crystal, symmetry, case, functional, remark, result, expt.
FeWO4Cl, P4/nmm, "neutral Cl interstitial, 28-atom cell", optB88-vdW, not the ground state, calculated maximum gap around the Fermi energy 0.378 eV; calculated occupied-unoccupied gap 0.000 eV, -
wurtzite-stannite Cu2ZnGeS4, -, -, LDA, -, calculated maximum gap around the Fermi energy 0.501 eV; calculated occupied-unoccupied gap 0.501 eV, "band gap = 2.07 eV (10 K, polarized absorption)"
hexagonal Al3As2Sb, #186, -, HSE06, -, calculated maximum gap around the Fermi energy 1.434 eV; calculated occupied-unoccupied gap 1.434 eV, -
Fr2NiCl6, Fm-3m, "neutral Cl-on-Ni antisite, 36-atom cell", r²SCAN+rVV10, -, calculated maximum gap around the Fermi energy 0.725 eV; calculated occupied-unoccupied gap 0.000 eV, -
orthorhombic ordered Na2AuAs0.5Sb0.5, #38, "neutral V_{As} defect, supercell of 32 atoms", PBEsol, -, calculated maximum gap around the Fermi energy 0.312 eV; calculated occupied-unoccupied gap 0.000 eV, -
Ag2HgGeSe2Te2, C2, "Na substituting for Ag, 1 in 8", GW (G₀W₀@HSE06), -, calculated maximum gap around the Fermi energy 0.539 eV; calculated occupied-unoccupied gap 0.539 eV, -
Mg2SeI2, -, 2D sheet, N12-SX, -, calculated maximum gap around the Fermi energy 3.579 eV; calculated occupied-unoccupied gap 3.579 eV, -
monoclinic PbBiO2Cl, #11, "Ge_{Bi} defect, 1-in-8 replacement", HISS, -, calculated maximum gap around the Fermi energy 2.591 eV; calculated occupied-unoccupied gap 2.591 eV; total spin moment m_s of the cell 1 Bohr magnetons; largest on-site spin moment 0.199 Bohr magnetons, "undoped PbBiO2Cl (alloy, I4/mmm): band gap = 2.55 eV (optical absorption edge)"
langasite-type Sr3Fe3Si2SbO14, -, -, HSE06, not the ground state, calculated maximum gap around the Fermi energy 3.739 eV; calculated occupied-unoccupied gap 3.739 eV; largest on-site spin moment 4.018 Bohr magnetons, "ordered moment = 4.31 μB (for Fe, 1.8 K, neutron powder diffraction)"
monoclinic HfSn3S7Se, #8, "neutral V_{Sn} defect (next to 4 S and 2 Se), supercell of 24 atoms", HSE06+D3(BJ), -, calculated maximum gap around the Fermi energy 0.549 eV; calculated occupied-unoccupied gap 0.549 eV, -
Ge5Si3, Pm, "neutral Si-on-Ge antisite (site 5 of 5), 32-atom cell", HISS, -, calculated maximum gap around the Fermi energy 1.049 eV; calculated occupied-unoccupied gap 1.049 eV, -
rhombohedral RbK2SbBr6, #146, "neutral V_{Rb} defect, supercell of 40 atoms", MGGAC, -, calculated maximum gap around the Fermi energy 3.525 eV; calculated occupied-unoccupied gap 0.000 eV, -
HgZn4Se2Te3, Cm, "neutral H interstitial, 30-atom cell", HSE06, -, calculated maximum gap around the Fermi energy 0.429 eV; calculated occupied-unoccupied gap 0.000 eV, -
Mg2Ni3O8, C2/m, -, r2SCAN, -, calculated maximum gap around the Fermi energy 1.172 eV; calculated occupied-unoccupied gap 1.172 eV, -
InSbSe, -, "Te_{Sb} defect (site 2 of 2) in a sheet, 1-in-12 replacement", HSE06, -, calculated maximum gap around the Fermi energy 1.844 eV; calculated occupied-unoccupied gap 0.000 eV, -
monoclinic ordered Cd0.2Zn0.8S, #8, "neutral H_{i} defect, supercell of 30 atoms", HSE06, -, calculated maximum gap around the Fermi energy 2.341 eV; calculated occupied-unoccupied gap 0.254 eV; total spin moment m_s of the cell 1 Bohr magnetons; largest on-site spin moment 0.181 Bohr magnetons, "Cd0.2Zn0.8S (alloy, F-43m): band gap = 3.25 eV (film, 190 nm, optical absorption)"